NdPS4 (I41/acd): theory against experiment

Volume
- calculated, r2SCAN meta-GGA: 24.31 Å³/atom
- experiment: 23.57 Å³/atom (diffraction)